monoclinic strontium chromate (P21/c, monoclinic) | rVV10 | a 6.782 Å | b 7.428 Å | lattice constant c 8.647 Å | β 126.74 deg [lab value: a = 7.065, b = 7.376, c = 6.741 Å (monazite-type, P21/n setting, powder XRD, on the paper's own axes)]
gamma'-MoC (P63/mmc) | DFT-PBE | a 3.010 Å | lattice constant c 10.709 Å [lab value: a = 2.93, c = 10.97 Å (γ' (Bi))]
L12 scandium trialuminide | rVV10 | a 4.097 Å [lab value: a = 4.103 Å (L12 ordered cubic, 300 K)]
orthorhombic KV4O10 (potassium vanadium oxide) (Cmcm, orthorhombic) | DFT-PBE | a 3.658 Å | b 11.441 Å | lattice constant c 20.171 Å [lab value: a = 3.678, b = 11.612, c = 18.633 Å (diffraction, on the paper's own axes)]
Be (P63/mmc) | HSE06+D3 | a 2.217 Å | lattice constant c 3.482 Å [lab value: a = 2.286, c = 3.584 Å (hcp)]
Ag5IO6 (R-3c) | SCAN | a 5.886 Å | lattice constant c 32.511 Å [lab value: a = 5.937, c = 32.147 Å (diffraction)]
tetragonal Li2EuGeS4 (I-42m, tetragonal) | optB86b-vdW | a 6.526 Å | lattice constant c 7.562 Å [lab value: a = 6.545, c = 7.696 Å (tetragonal, 173 K)]
CsCdAuS2 (Cmme) | PBE+D3 | a 6.570 Å | b 13.902 Å | lattice constant c 6.097 Å [lab value: a = 6.583, b = 14.055, c = 6.037 Å (diffraction, on the paper's own axes)]
YCu2 (Imma) | DFT-PBEsol | a 4.223 Å | b 6.737 Å | lattice constant c 7.227 Å [lab value: a = 4.308, b = 6.891, c = 7.303 Å (diffraction, on the paper's own axes)]
tetragonal tin(IV) fluoride (I4/mmm, tetragonal) | DFT-r2SCAN | a 4.077 Å | lattice constant c 7.867 Å [lab value: a = 4.048, c = 7.93 Å (SnF4 type)]
HgF (I4/mmm) | B3LYP | a 3.925 Å | lattice constant c 10.912 Å [lab value: a = 3.673, c = 10.884 Å]
hexagonal YAuGe (yttrium gold germanide) (P63mc, hexagonal) | rVV10 | a 4.516 Å | lattice constant c 7.376 Å [lab value: a = 4.406, c = 7.301 Å (single crystal, 295 K, single-crystal X-ray diffraction)]
L12 YPd3 | LAK | a 4.196 Å [lab value: a = 4.074 Å (AuCu3 I type (L1_2))]
orthorhombic Ba2SmInTe5 (barium samarium indium telluride) (Cmc21, orthorhombic) | rVV10 | a 4.626 Å | b 20.530 Å | lattice constant c 14.324 Å [lab value: a = 4.535, b = 20.151, c = 14.086 Å (153 K, diffraction, on the paper's own axes)]
monoclinic LuCd4O(BO3)3 (Cm, monoclinic) | DFT-PBEsol | a 7.893 Å | b 15.670 Å | lattice constant c 3.440 Å | β 99.56 deg
orthorhombic Pb3Bi2S6 (lead bismuth sulfide) (Cmcm, orthorhombic) | r2SCANh (remark: it relaxed far from the starting structure) | a 4.105 Å | b 13.497 Å | lattice constant c 20.807 Å [lab value: a = 4.09, b = 13.58, c = 20.51 Å (diffraction, on the paper's own axes)]